First-principles data

In4B2N4AsP in Cm, #8 was studied in DFT (r2SCAN), where its E_f equals -0.18 eV atom⁻¹.
low cristobalite (SiO2) was studied in rev-vdW-DF2, where its modulus of rigidity (Hill average) equals 40.52 GPa, its Young's modulus (Voigt–Reuss–Hill average) equals 76.87 GPa, its elastic stiffness c11 equals 84.37 GPa, its elastic stiffness c12 equals 3.97 GPa and its elastic stiffness c13 equals 0.64 GPa. In experiments on it, the shear modulus is 39.1 GPa (Hill average of Brillouin-scattering elastic constants), the Young's modulus is 65 GPa (low cristobalite, 296 K), the C11 is 59.4 GPa (single crystal, Brillouin scattering), the C12 is 3.8 GPa (Brillouin scattering) and the C13 is -4.4 GPa (single crystal, Brillouin scattering).
Within N12, chalcopyrite ZnSiP2 in I-42d, #122 (-1.6% biaxial strain in the (110) plane) is found to have a CBM effective mass of 0.36 m_e. In the lab, unstrained ZnSiP2 (I-42d) shows an electron mass of 0.11 m_e.
Within DFT (LDA), ZrHfSnSe6 in P3m1, #156 is found to have a calculated direct gap Eg,dir of 0.839 eV.